Simulation summary

DFT (PBE) run on GeS₈Sn₃, atomically thin sheet, uniaxially strained by +3% along a shortest lattice vector finished: electron affinity = 6.0 eV
DFT (PBE) run on Mo₃N₄Ti [P3̄m1], biaxially strained by +2% in the (0001) plane finished: density of states N(E) averaged over approximately E_F ± 0.2 eV = 0.424 states/eV per atom
rev-vdW-DF2 run on HfMoS₄, atomically thin sheet finished: work function Φ = 6.4 eV
hybrid DFT (HSE06) run on BiGeSbTe₄, atomically thin sheet, ε_yy = +2%, other strain components zero, y in-plane and ⊥ shortest lattice vector finished: theoretical band-gap energy = 0.4 eV
DFT (PBE) run on 2H-SZn finished: minimum optical phonon frequency ω_min at the Γ point (imaginary modes negative) = 67.01 cm^-1, mean electronic dielectric constant ε_∞ = 5.847 [experiment: SZn (phase not stated): electronic permittivity 5.13 (single crystal, square of refractive index extrapolated to long wavelength, prism refraction)]
DFT (r2SCAN) run on PdPtW₆ [P4/mmm] (remark: doubtful: it includes the strain energy of another functional's geometry) finished: formation energy = 0.1 eV/atom
DFT (PBE) run on LaIrGe3 [I4mm], at 2 GPa finished: minimum optical phonon frequency ω_min at the Γ point (imaginary modes negative) = 90.83 cm^-1
SCAN run on Ta₅W₃ [P2/m] finished: density of states N(E) averaged over approximately E_F ± 0.2 eV = 0.771 states/eV per atom
DFT (PBE) run on Mn2O3 [Ia-3] finished: largest local spin magnetic moment μ_spin = 3.812 μ_B [experiment: Mn2O3 (Pbca): ordered moment 3.5 μB (for Mn, 2 K, neutron powder diffraction)]
DFT (PBE) run on Sb2Te3, sheet, +1.6% uniaxial strain along a shortest lattice vector, other dimensions held finished: strain-induced change in total energy = 1.434 meV per atom, uniaxial stress (tension positive) = 0.912 N/m
PET-OMat-S (machine-learned potential) run on Fe3GaC [Pm-3m] finished: arithmetic mean of the Voigt and Reuss shear moduli = 116.8 GPa, polycrystalline Young's modulus (Hill) = 293.3 GPa, stiffness matrix element C11 = 416.2 GPa, stiffness matrix element C12 = 92.41 GPa, stiffness matrix element C44 = 93.60 GPa, Poisson's ratio (Hill) = 0.256
SevenNet-l3i5 (machine-learned potential) run on rock-salt MgS [Fm3̄m], -0.5% axial strain in the [001] direction finished: cell volume per atom = 18 Å3/atom [experiment: unstrained MgS (Fm-3m): volume 17.61 Å³/atom (diffraction)]
DFT (r2SCAN) run on Al₃As₂P [Imm2] finished: theoretical minimum direct band gap = 1.952 eV
GFN1-xTB (tight binding) run on Al₃As₃GaSb [Cm] finished: cell volume per atom = 23 Å3/atom
DFT-LDA run on GeSi₃ [P2/m] finished: isotropic aggregate V_S = 4.348 km s⁻¹, Debye temperature from elastic wave velocities = 526.0 K
DFT-LDA run on CdSb [Pbca], +1.5% biaxial (001) strain at constant perpendicular cell length finished: strain-induced change in total energy = 4.142 meV per atom, average in-plane normal stress (+ tensile, − compressive) = 1.724 GPa
DFT (r2SCAN) run on Br₃Cs₂I₃Zr [R3m], biaxially strained by +3% in the (0001) plane (remark: doubtful) finished: CBM effective mass = 1.68 mₑ
hybrid DFT (HSE06) run on MnNa₅O₅ [C2/c], ferromagnetic finished: largest local spin magnetic moment μ_spin = 2.160 μ_B
DFT (PBE) run on In₂SnTe₄, atomically thin sheet, with the lattice vectors of SnSc₂Te₄ finished: density of states N(E) averaged over approximately E_F ± 0.2 eV = 0.259 states/eV per atom
DFT (PBEsol) run on CW [P6₃mc], with the lattice vectors of WN (remark: doubtful) finished: density of states N(E) averaged over approximately E_F ± 0.2 eV = 0.229 states/eV per atom
DFT (PBEsol) run on In2Ga2P2SbAs [Cm] finished: relative energy vs. the Pm ordering with 62% heteroatomic pairs = 17.05 meV per atom
EAM (force field) run on Co₃Pd₂ [R3̄m] finished: cell volume per atom = 13 Å3/atom
DFT (PBE) run on Ca₂NaO₁₀Ta₃ [P4/mmm] finished: formation energy = -2.8 eV/atom
DFT-LDA run on ZrMoN2 [R-3m], on the lattice of ZrTiN2 finished: density of states N(E) averaged over approximately E_F ± 0.2 eV = 0.497 states/eV per atom, average Fermi velocity = 5.317 10⁵ m/s